Re (Fm-3m) by PET-OMAD-S (machine-learned potential) -> volume 14.6 Å^3/atom; vs measured: Re (P63/mmc): volume 14.71 Å³/atom (diffraction)
NbC (#187) by SevenNet-l3i5 (machine-learned potential) -> volume 11.7 Å^3/atom; vs measured: NbC (Fm-3m): volume 11.16 Å³/atom (diffraction)
ZrInN2 (#129), m/n superlattice, m = 2, n = 2 by r2SCAN meta-GGA -> volume 12.4 Å^3/atom
zinc-blende GaP (F-43m) by DFT (PBE) -> volume 21.0 Å^3/atom; vs measured: volume 20.24 Å³/atom (diffraction)
MAX-phase Ti2CGe by MACE-MPA-0 (machine-learned potential) -> volume 13.4 Å^3/atom
SiSn (#187) by GFN1-xTB (tight binding) -> volume 27.3 Å^3/atom
C (Fd-3m) by PET-OMat-S (machine-learned potential) -> volume 5.7 Å^3/atom; vs measured: volume 5.67 Å³/atom (diffraction)
D022 NbAl3 (#139), uniaxial [110] strain of +2% by r2SCAN meta-GGA -> volume 16.0 Å^3/atom
ZnTe, 1.5 GPa by PBE+U -> volume 28.3 Å^3/atom; vs measured: ZnTe (F-43m) at ambient pressure: volume 28.08 Å³/atom (diffraction)
AlB2-type MgB2 (#191), 5 GPa by DFT-LDA -> volume 9.0 Å^3/atom; vs measured: MgB2 (P6/mmm) at ambient pressure: volume 9.68 Å³/atom (diffraction)
BN (F-43m), -1% uniaxial strain along [110] by DFT (PBEsol) -> volume 5.8 Å^3/atom; vs measured: unstrained BN (F-43m): volume 5.91 Å³/atom (diffraction)
WVN2 (#187) by DFT (PBEsol) -> volume 9.3 Å^3/atom
rocksalt LaP by rev-vdW-DF2 -> volume 27.6 Å^3/atom; vs measured: volume 27.18 Å³/atom (diffraction)
B2AsSb (#115) by PET-OMat-S (machine-learned potential) -> volume 16.2 Å^3/atom
wurtzite ZnS (P63mc) by DFT (PBEsol) -> volume 19.2 Å^3/atom; vs measured: volume 19.81 Å³/atom (diffraction)
rock-salt PbSe (Fm-3m) by r2SCAN meta-GGA -> volume 29.4 Å^3/atom; vs measured: volume 28.71 Å³/atom (diffraction)